Simulation summary

At the rSCAN level, 2H-silicon carbide in P63mc (uniaxial [0001] strain of -1.5%, laterally clamped) shows an electron effective mass of 0.35 m_e. In the lab, unstrained SiC (phase not stated) shows an electron mass of 0.6 m_e (mean value). At the rev-vdW-DF2 level, boron nitride in P-6m2 (+0.5% strain applied along the [11-20] axis) shows a computed band gap of 4.27 eV. Experiment gives unstrained BN (P-6m2) an optical gap of 6.04 eV (deep-UV cryogenic micro-photoluminescence of the exciton). According to GLLB-SC, strontium hafnate in Amm2 has an electron effective mass of 0.62 m_e. According to r2SCAN+D4, zinc-blende magnesium selenide has a volume of 25.9 Å³/atom.